InIrZrMg [F$\bar{4}$3m], uniaxial strain ε = -1.5% along [110] by r²SCAN (remark: without LO-TO splitting) -> highest zone-center phonon frequency 298 cm-1
SnCaC$_4$N$_4$S$_4$ [C2], in the CaPbC$_4$N$_4$S$_4$ lattice by PBEsol (remark: without LO-TO splitting) -> highest zone-center phonon frequency 2047 cm-1
Ti2SSeTe2 [P3m1] by r2SCAN+D3(BJ) (remark: without LO-TO splitting) -> highest zone-center phonon frequency 334 cm-1
SnGe$_5$ [P3m1], under 6 GPa pressure by r²SCAN (remark: without LO-TO splitting) -> highest zone-center phonon frequency 306 cm-1
PbIn [P4/mmm], in the InSn lattice by r²SCAN (remark: without LO-TO splitting) -> highest zone-center phonon frequency 87 cm-1
ordered In$_{0.8}$Al$_{0.2}$As [I$\bar{4}$] by PET-OMat-S (machine-learned potential) (remark: without LO-TO splitting) -> highest zone-center phonon frequency 317 cm-1
ordered Cd$_{0.375}$Hg$_{0.25}$Zn$_{0.375}$S [P3m1], under 1.5 GPa pressure by PET-MAD-S 1.6+D3(BJ) (machine-learned potential) (remark: without LO-TO splitting) -> highest zone-center phonon frequency 350 cm-1
rock-salt InP [Fm-3m], -0.5% biaxial strain in the (110) plane by GFN1-xTB (tight binding) (remark: without LO-TO splitting) -> highest zone-center phonon frequency 248 cm-1; vs experiment: unstrained InP (zinc blende (B3), F-43m): highest zone-centre phonon 306.9 cm⁻¹ (confocal micro-Raman)
tetragonal platinous sulfide, uniaxial strain ε = +2% along [100] by PBEsol (remark: without LO-TO splitting) -> highest zone-center phonon frequency 474 cm-1
AgLaSb [I4$_1$md] by PBEsol (remark: without LO-TO splitting) -> highest zone-center phonon frequency 206 cm-1
cubic perovskite BaMoO3 [Pm-3m], +0.5% uniaxial strain along [001] by PBEsol (remark: without LO-TO splitting) -> highest zone-center phonon frequency 560 cm-1
AgCa$_2$As [Fm$\bar{3}$m] by r²SCAN (remark: without LO-TO splitting) -> highest zone-center phonon frequency 188 cm-1